Within r2SCAN, PbKCsF$_{6}$ in P3m1, #156 (-3% biaxial strain parallel to (0001), zero out-of-plane strain) (remark: without LO-TO splitting) is found to have a maximum zone-center phonon frequency (no LO-TO splitting) of 520 1/cm.
When unstrained GaCuSe2 (I-42d) is measured, the highest zone-centre phonon is 257 cm⁻¹ (polarised infrared reflectivity). chalcopyrite GaCuSe$_{2}$ (-0.8% axial strain in the [100] direction) was studied in r2SCAN (remark: without LO-TO splitting), where its maximum zone-center phonon frequency (no LO-TO splitting) equals 246 1/cm.